| crystal | symmetry | functional | result | experiment |
|---|---|---|---|---|
| Sn2HfSiO8 | C2 | MACE-MPA-0+D3(BJ) (machine-learned potential) | Voigt–Reuss–Hill shear modulus 12.08 GPa; isotropic Young's modulus in the Voigt–Reuss–Hill (VRH) scheme 27.90 GPa; Poisson's ratio νH in the Hill approximation 0.155; longitudinal wave speed cL in a polycrystal 2.684 km s⁻¹; transverse acoustic velocity vT in polycrystalline form 1.716 km s⁻¹; elastic Debye temperature θD 209.3 K | - |
| antifluorite Mg2Ge | Fm-3m, cubic | WC | Voigt–Reuss–Hill shear modulus 43.51 GPa; isotropic Young's modulus in the Voigt–Reuss–Hill (VRH) scheme 102.4 GPa; single-crystal elastic constant C11 112.0 GPa; single-crystal elastic constant C12 23.08 GPa; single-crystal elastic constant C44 42.88 GPa; Poisson's ratio νH in the Hill approximation 0.176 | shear modulus 46.8 GPa (Voigt average from measured stiffnesses), C11 117.9 GPa (sound velocities), C12 23 GPa (sound velocities), C44 46.5 GPa |
| Sc2GaAlN4 | I4/mmm | PET-MAD-S 1.6 (machine-learned potential) | Voigt–Reuss–Hill shear modulus 161.2 GPa; isotropic Young's modulus in the Voigt–Reuss–Hill (VRH) scheme 385.5 GPa; frequency of the highest optical mode at Γ in the computed cell 802.4 cm⁻¹; energy difference ΔE with respect to the P4/mmm ordered configuration -36.70 meV atom⁻¹; Poisson's ratio νH in the Hill approximation 0.196; longitudinal wave speed cL in a polycrystal 9.281 km s⁻¹ | - |
| Mg2CdPCl3 | P4/mmm, tetragonal | PET-OMAD-S (machine-learned potential) | Voigt–Reuss–Hill shear modulus 32.76 GPa; isotropic Young's modulus in the Voigt–Reuss–Hill (VRH) scheme 82.71 GPa; single-crystal elastic constant C11 102.5 GPa; single-crystal elastic constant C12 24.87 GPa; single-crystal elastic constant C13 37.38 GPa; single-crystal elastic constant C33 122.3 GPa | - |